Simulation summary

Fe₂BC₃ [Fmm2, no. 42]
functional: HSE12s
remark: doubtful: it relaxed to a cell whose proportions differ from the given one's by over 8%
density of states within about 0.4 eV of the Fermi energy: 0.157 states/eV per atom
degree of spin polarisation around EF: -14.50 %
maximum local spin moment: 3.430 μ_B

V₅Ni [P6₃/mmc, no. 194]
functional: PBEsol
density of states within about 0.4 eV of the Fermi energy: 1.188 states/eV per atom

W₂Co₂Ni₃ [Cmmm, no. 65], spiral magnetic structure, 120° turn angle
functional: PBEsol
density of states within about 0.4 eV of the Fermi energy: 1.403 states/eV per atom
maximum local spin moment: 0.740 μ_B
total energy relative to the calculation initialised with parallel magnetic moments: 108.9 meV per Co atom

pentavanadium octasulfide (V₅S₈) [C2/m, no. 12], biaxially strained by +0.5% in the (100) plane
functional: PBEsol
density of states within about 0.4 eV of the Fermi energy: 0.685 states/eV per atom
degree of spin polarisation around EF: 18.18 %
maximum local spin moment: 1.394 μ_B
E_strain: 0.372 meV atom⁻¹
mean in-plane stress σ∥ (positive = tensile): 1.000 GPa
measured: unstrained V5S8 (C2/m): ordered moment = 1.5 μB (for V, neutron diffraction)

Zr₂CrWTa₄C₈ [P1̄, no. 2], biaxially strained by +3% in the (001) plane
functional: PBEsol
density of states within about 0.4 eV of the Fermi energy: 0.367 states/eV per atom
degree of spin polarisation around EF: 5.01 %
maximum local spin moment: 1.966 μ_B
E_strain: 37.18 meV atom⁻¹
mean in-plane stress σ∥ (positive = tensile): 17.13 GPa

WAlO₄ [I4₁/a, no. 88]
functional: PBEsol
density of states within about 0.4 eV of the Fermi energy: 0.458 states/eV per atom
ΔE relative to the C2/m configuration: 127.5 meV atom⁻¹

Ta₂Nb₂SiP₇ [P1, no. 1]
functional: r2SCAN
density of states within about 0.4 eV of the Fermi energy: 0.309 states/eV per atom

Pt2PdMn3 [P3m1], no spin
functional: r2SCAN
density of states within about 0.4 eV of the Fermi energy: 1.356 states/eV per atom

Mo3InO9 [P6mm], +3.6% uniaxial strain along [0001], other dimensions held
functional: PBEsol
density of states within about 0.4 eV of the Fermi energy: 0.307 states/eV per atom
degree of spin polarisation around EF: 15.96 %
maximum local spin moment: 0.222 μ_B
E_strain: 3.922 meV atom⁻¹
σ_uniaxial (tensile > 0): 2.593 GPa

Au₈Zn₂Al [C2/m, no. 12], biaxially strained by -2% in the (100) plane
functional: r2SCAN+SOC
density of states within about 0.4 eV of the Fermi energy: 0.263 states/eV per atom

ZrCoGe [Pnma, no. 62], biaxially strained by -0.5% in the (001) plane
functional: HSE06
density of states within about 0.4 eV of the Fermi energy: 0.457 states/eV per atom
E_strain: 0.743 meV atom⁻¹
mean in-plane stress σ∥ (positive = tensile): -1.508 GPa

ZrV₂SnSe₈ [P3̄m1, no. 164], FM ordering
functional: LDA
density of states within about 0.4 eV of the Fermi energy: 0.532 states/eV per atom
degree of spin polarisation around EF: 64.35 %
maximum local spin moment: 1.279 μ_B